Calculated properties

HgTe (F-43m) by r2SCAN0 -> formation enthalpy -0.3 eV/atom [experimental value: formation enthalpy -7.6 kcal/mol (298 K)]
Ta3N5 (Cmcm) by MS2 -> calculated band-gap energy 1.4 eV
double perovskite Ba2MgWO6 (Fm-3m), on the r2SCAN structure by evGW0 -> calculated Eg (direct) 5.11 eV
PbCl2-type stannous chloride, on the r2SCAN+rVV10 structure by PBE0 -> calculated Eg (direct) 4.86 eV [experimental value: band gap 3.9 eV (300 K, diffuse reflectance)]
cubic perovskite potassium cobalt fluoride, on the r2SCAN+U structure by r2SCAN+U with independent particles and r2SCAN+U's gap -> electronic dielectric constant 2.36 [experimental value: electronic permittivity 2.18 (infrared reflectivity fit)]
C15 NbCr2 (Fd-3m) by r2SCAN meta-GGA -> formation enthalpy 0.1 eV/atom [experimental value: formation enthalpy -5 kcal/mol (298 K)]
seligmannite PbCuAsS3 by B3LYP (remark: of the electrons alone, at long wavelengths) -> index of refraction (n) 2.56, birefringence 0.181
inyoite (CaB3O3(OH)5·4H2O) by SCAN (remark: it relaxed far from the starting structure) -> modulus of elasticity in shear (isotropic) 14.9 GPa, E_iso 38.8 GPa, isotropic Poisson ratio ν 0.306, stiffness matrix element C11 59.6 GPa, stiffness matrix element C12 24.8 GPa, stiffness matrix element C13 17.4 GPa
AlVTe2O8 (P21/c) by MS2 -> formation enthalpy -1.9 eV/atom
FeGa3 (P42/mnm) by optB86b-vdW -> atomic volume 16 Å³ per atom [experimental value: volume 16.12 Å³/atom (diffraction)]
zirconium silicate (ZrSiO4) (I41/amd) by revPBE (remark: of the electrons alone, at long wavelengths) -> index of refraction (n) 2.04, birefringence 0.0646 [experimental value: refractive index 1.923 (zircon, white light), size of the birefringence 0.06 (zircon, single crystal, at 589 nm)]
kyawthuite (bismuth antimonate) by r2SCAN+D3 (remark: the highest of several in any direction) -> Γ-point LO phonon wavenumber 756 1/cm
L21 Ru2MnGa by revPBE (remark: in its own antiferromagnetic order) -> magnetic moment 0.0 μ_B/atom
Hg7InS6Cl5 (P-1) by r2SCAN+D3 -> cell length a 7.422 Å, cell parameter along the b axis 10.436 Å, c 13.779 Å, lattice angle α 108.93 degrees, unit-cell angle β 105.11 degrees, angle between the a and b axes 93.78 degrees
lithium metagermanate (Li2GeO3) (Cmc21) by optB88-vdW -> formation enthalpy -2.2 eV/atom
β-potassium sulfate by MS2 -> modulus of elasticity in shear (isotropic) 16.4 GPa, E_iso 42.1 GPa, isotropic Poisson ratio ν 0.283, stiffness matrix element C11 58.3 GPa, stiffness matrix element C12 21.5 GPa, stiffness matrix element C13 20.2 GPa [experimental value: shear modulus 17.4 GPa, Young's modulus 44.1 GPa, Poisson's ratio 0.27]